Calculated properties

| crystal | symmetry | case | method | remark | volume [Å³ per atom] | experiment |
|---|---|---|---|---|---|---|
| orthorhombic osmium diboride | - | P = 3 GPa | HSE06 | - | 9.0 | OsB2 (Pmmn) at ambient pressure: volume = 9.18 Å³/atom (diffraction) |
| VIr5 | Cmmm | - | PBEsol | doubtful: it relaxed to a cell whose proportions differ from the given one's by over 8% | 13.8 | - |
| Ti2CrFe | Fm-3m, #225 | - | MACE-MPA-0 (machine-learned potential) | - | 13.3 | - |
| dimagnesium silicate | Fddd, #70 | - | rigid-ion Morse (force field) | - | 10.9 | Mg2SiO4 (Pnma): volume = 10.37 Å³/atom (diffraction) |
| ordered GaP0.4As0.4Sb0.2 | I-4m2, #119 | - | GFN1-xTB (tight binding) | - | 24.3 | - |
| TiGeO4 | I-4m2, #119 | +2.4% (001) biaxial strain | rev-vdW-DF2 | - | 11.6 | - |
| CaSnSe2 | P4/mmm, #123 | - | PET-MAD-S 1.6 (machine-learned potential) | - | 26.8 | - |
| MgCdSeTe | R3m | - | BEEF-vdW | - | 32.1 | - |
| Mg2ZnAs2 | P3m1, #156 | -1.5% (0001) biaxial strain | r2SCAN | - | 19.5 | - |
| LuPdCuSn | F-43m, #216 | - | TM | - | 17.5 | - |
| PtZn2 | P-3m1, #164 | - | CHGNet 0.3.0 (machine-learned potential) | - | 15.3 | - |
| CsTiO6Br | P312 | - | r²SCAN+D3(BJ) | - | 16.3 | - |
| Ga3AlNSb3 | Cm, #8 | - | r2SCAN | - | 23.6 | - |
| Ba3B2Hf3O12 | P-62m, #189 | - | r2SCAN | - | 14.3 | - |
| MAX-phase V2GaC | - | - | rMS-RPBEl | - | 11.9 | - |
| Hf3Cu2 | I4/mmm, #139 | P = 4 GPa | PBEsol | - | 16.8 | - |